[PBEsol] Ti2Cr2C3N (space group R-3m): average volume per atom = 8.8 Å^3/atom
[PET-OMat-S (machine-learned potential)] CuRuO3 (space group R-3): average volume per atom = 10.6 Å^3/atom
[PET-OMat-S (machine-learned potential)] Ni2Co4Nb5Ta (space group Imm2): average volume per atom = 14.4 Å^3/atom
[PBEsol] NiMn2TiO6 (space group R3): average volume per atom = 9.6 Å^3/atom
[PBEsol] CaYAg2Ga4 (space group Amm2): average volume per atom = 19.0 Å^3/atom
[r²SCAN+D3(BJ)] C10H20MgO12 (space group P-1), at p = 1.5 GPa: average volume per atom = 7.8 Å^3/atom [experimental value: C10H20MgO12 (P-1) at ambient pressure: volume 8.84 Å³/atom (296 K, diffraction)]
[PBEsol] GaAl6Sb4As3 (space group R3m), -1.5% biaxial strain in the (0001) plane: average volume per atom = 25.8 Å^3/atom
[PET-OMat-S (machine-learned potential)] TaTiWMo5 (space group I4mm): average volume per atom = 16.1 Å^3/atom
[PET-OMat-S (machine-learned potential)] PdSc5Ge4 (space group P4/mmm): average volume per atom = 18.9 Å^3/atom
[GFN1-xTB (tight binding)] In8As7Sb (space group I-42m): average volume per atom = 28.7 Å^3/atom
[r2SCAN] Nb6GaGe (space group Pm-3): average volume per atom = 17.1 Å^3/atom
[r2SCAN] In2Au3 (space group P-3m1), ε_biax = +1.6% in the (10-10) plane: average volume per atom = 21.3 Å^3/atom